[vdW-DF2] 3R-indium(II) selenide, substitutional Ge impurity at the In site (site 1 of 2), site fraction 1/14: calculated ε(lowest unoccupied) − ε(highest occupied) = 0.000 eV
[PBE] PdRu3(111) surface [Pm-3m], 13.1 Å thick layer (remark: doubtful: it includes the strain energy of another functional's geometry): γ_surf = 2.02 J/m²
[LDA] tellurium(001) surface [Pm-3m], 16.0 Å thick layer: electronic DOS in a window of about ±0.2 eV centered on the Fermi energy = 0.633 states/eV per atom
[PBEsol] HgZnSnSe4 [I-4]: orientationally averaged effective hole mass (harmonic average) = 0.188 m_e
[optB86b-vdW] hexagonal La2O2S [P-3m1], (11-20) surface, 6.1 Å film: EA = 2.15 eV
[BLYP+D3] GaAl4Sb5 [R3m], (11-20) surface, 4.3 Å film (remark: doubtful: it includes the strain energy of another functional's geometry): γ_surf = 0.60 J/m²
[PBEsol] MoAlSi [P3_212]: formation energy per atom = -0.46 eV/atom
[PBEsol] Ti3CN2(100) surface [C2/m], 13.5 Å thick layer: electron work function = 3.67 eV
[PBE] WTiO4 [I-4m2], (100) surface, 7.9 Å film: electron work function = 3.94 eV
[PBE] magnesium zirconium trioxide [R-3] (remark: doubtful): average nearest-neighbor distance = 2.051 Å, unit-cell edge length c = 14.26 Å
[PBEsol] HfZrCN [R3m]: formation energy per atom = -1.52 eV/atom
[LDA] CrGeTe2(100) surface [Pnnm], 13.6 Å thick layer: net magnetization = 1.00 μ_B/atom
[PBE] B2NP [P3m1]: volume = 8.9 A^3/atom
[LDA] TiAg(110) surface [P4/nmm], 4.0 Å thick layer: electron work function = 4.22 eV
[r2SCAN] Si3Ge2Sn [P3m1], neutral missing Sn atom, (0001) biaxial strain ε = +1% (indexed on the ordered crystal's axes), 24 atoms per cell: calculated ε(lowest unoccupied) − ε(highest occupied) = 0.000 eV
[PBE] MoFePtNi [P4mm]: net magnetization = 0.84 μ_B/atom
[r2SCAN] tetragonal lanthanum carbide: volume = 17.1 A^3/atom; vs measured: volume = 16.95 Å³/atom (diffraction)
[r2SCAN] Ti2CN [R-3m], (11-20) surface, 6.0 Å film: electron work function = 3.51 eV
[PBE] fcc platinum, neutral B interstitial, 27-atom supercell, elemental reference states (remark: doubtful: it includes the strain energy of another functional's geometry): E_f = 0.49 eV
[PBE] TaNbAl6 [C2/m], Ge substituting for Al (next to 8 Al, 2 Nb and 2 Ta), 5.56% Ge: lattice parameter a = 9.442 Å, b lattice parameter = 3.852 Å, unit-cell edge length c = 7.702 Å, mean dopant-site bond length (CN = 12) = 2.840 Å, relative change in volume per atom = 0.096 %
[PBE] BaScAlB2O7 [R3]: bulk modulus = 77 GPa
[r2SCAN] ordered CdS0.8Se0.2(11-20) surface [R3m], 4.2 Å thick layer: γ_surf = 0.37 J/m²
[PBE] TiW2(010) surface [Cmmm], 6.7 Å thick layer: electronic DOS in a window of about ±0.2 eV centered on the Fermi energy = 1.169 states/eV per atom
[PBE] GaAlO3 [Cm]: calculated largest gap near E_F = 3.227 eV, calculated ε(lowest unoccupied) − ε(highest occupied) = 3.227 eV; vs measured: GaAlO3 (alloy, R-3c): band gap = 6.45 eV (film, XPS energy-loss onset)